Computed values

ordered ZnIn0.5Ga1.5O4 (R-3m), point defect V_{O}[0] (next to 3 Ga and 1 Zn), 28 atoms/cell / HSE06@PBE / computed widest gap near the Fermi level 1.155 eV / computed gap between filled and empty levels 0.909 eV
ordered PbS0.5Se0.5 (P4mm), (110)-oriented surface, 15.3 Å thin film / PBE / electron affinity 3.71 eV
ordered Mg0.5Cd0.25Zn0.25O (P3m1), (11-20)-oriented surface, 5.0 Å thin film / PBE / mean distance to the nearest neighbour 1.959 Å / distance between the film's outermost nuclei 3.768 Å / shortest distance between two atoms 1.882 Å
Nb2WMoS8 (Cm), sheet, 1 layer / PBE+D3(BJ) / density of states within about 0.2 eV of the Fermi level 0.475 states/eV per atom
VCoNiSi3 (R3m) / PBEsol (remark: doubtful) / hole mass (harmonic mean over directions) 1.523 m_e
ordered ZrS0.5Se0.75Te0.75 (P3m1), point defect V_{Se}[0] (site 3 of 3), 48 atoms/cell / LDA (remark: doubtful) / net spin moment of the cell 0.269 μB / largest spin moment on one atom 0.021 μB
AgCuS (Cmcm), (100)-oriented surface, 7.8 Å thin film / PBE / electron affinity 3.89 eV
Zr2BC (R-3m) / AM05 / elastic Debye temperature 599.5 K
Mg2SnZn9O12 (P31m) / PBEsol / energy of formation -1.63 eV per atom
LaNbO4 (I41/a), (001)-oriented surface, 14.7 Å thin film / PBEsol / computed smallest direct gap 3.818 eV [lab value: bulk LaNbO4 (monoclinic fergusonite, C2/c): band gap = 4.35 eV (powder, UV-vis diffuse reflectance)]
Ag2Cu2Al (R3m) / r2SCAN / computed band gap 0.00 eV
TaW (Cmmm), (100)-oriented surface, 9.7 Å thin film / PBE / surface energy 3.46 J/m²
BaSrTi2O6 (Fm-3m) / PBE / computed band gap 1.91 eV [lab value: Ba0.5Sr0.5TiO3 (alloy, Pm-3m): optical gap = 3.2 eV (film, spin-coated at 8000 rpm on Si, annealed at 850 C, Tauc plot from reflectance)]
CdZn2Te3 (Cm), neutral Zn-on-Cd antisite (site 1 of 2), 36-atom cell, from the pure elements / RPBE (remark: doubtful: it includes the strain energy of another functional's geometry) / defect formation energy -0.09 eV
ordered LiCuSe0.5Te0.5 (P4mm), point defect Bi_{Te}, 1 out of 4 / r2SCAN / lattice constant a 4.009 Å / lattice constant c 6.544 Å / mean distance from the doped site to its 9 nearest neighbours 2.789 Å / change in volume per atom 0.222 %
MgCdZnO3 (P3m1) / LDA (remark: doubtful) / hole mass (harmonic mean over directions) 1.156 m_e
Pt5Rh3 (I4/mmm) / r2SCAN / bulk modulus 276 GPa
NdO (Fm-3m) / PBE / mean Fermi velocity 1.529 10⁵ m/s / largest spin moment on one atom 3.210 μB
NaZnH3 (Pm-3m), Mg substituting for Na, 1 in 8 / PBEsol / substitution energy 0.54 eV
TlGeF3, point defect Pb_{Tl} in a sheet, 1 out of 4 / PBEsol / net spin moment of the cell 1 μB / largest spin moment on one atom 0.163 μB
CuZnO2 (P3m1), point defect Cl_{O} (site 2 of 6), 1 out of 18 / PBEsol / substitution energy 0.65 eV
Fe2CoNi (Cm) / PBE / density of states within about 0.2 eV of the Fermi level 0.889 states/eV per atom / mean Fermi velocity 2.683 10⁵ m/s / spin polarisation near the Fermi level -60.86 % / largest spin moment on one atom 2.610 μB
Ta3Nb2VN6 (P3) / revTPSS / density of states within about 0.4 eV of the Fermi level 0.173 states/eV per atom
Mg2CdZn2O5 (Cm), neutral Cd interstitial, 30-atom cell, from the pure elements / r2SCAN (remark: doubtful: a label or description may not fit the structure that was computed) / defect formation energy 2.65 eV
CoNiBr4 (P2/m) / RPBE (remark: doubtful: it includes the strain energy of another functional's geometry) / energy of formation -0.32 eV per atom
CrB-type CaSi / PET-MAD-S 1.6 (machine-learned potential) / volume 23.8 Å³ per atom [lab value: volume = 24.22 Å³/atom (diffraction)]
ordered Sn0.5Ge0.5Sb (I-42d) / LDA (remark: doubtful: the k-mesh, or the interpolation on it, may be too coarse) / density of states within about 0.4 eV of the Fermi level 0.506 states/eV per atom
ordered AlP0.2As0.6Sb0.2 (R3m) / LAK / computed widest gap near the Fermi level 0.900 eV / computed gap between filled and empty levels 0.900 eV
ordered Si0.5Ge0.5O2 (C2221) / r2SCAN / bulk modulus 19 GPa
ordered YCI0.25Br0.75, 2D sheet / PBEsol / energy of formation -1.17 eV per atom
W2MoGeSi5 (Cm) / r2SCAN / lattice constant a 7.870 Å / lattice constant b 4.565 Å / lattice constant c 7.898 Å / density 9.133 g/cm³ / mean distance to the nearest neighbour 2.587 Å / β of the conventional cell 119.9 °
ordered Ga0.25Al0.75P0.25As0.75 (Pm) / r2SCAN+rVV10 (remark: doubtful: it includes the strain energy of another functional's geometry) / energy of formation -0.58 eV per atom